Simulation summary

Task: estimate the PET-OMAD-S (machine-learned potential) result for PdSn (space group Pnma).
Answer: volume 18.9 Å³ per atom
When it is measured, the volume is 18.74 Å³/atom (diffraction).

Q: What does WC give for AgInTe2 (space group I-42d)?
A: The volume is 33.7 Å³ per atom.
When it is measured, the volume is 33.02 Å³/atom (diffraction).

Task: estimate the PET-OMat-S (machine-learned potential) result for Pt3Pd3SiGe2 (space group P-6, #174).
Answer: volume 15.5 Å³ per atom

Task: estimate the LDA result for SnGeSe4 (space group C2/m, #12).
Answer: volume 23.3 Å³ per atom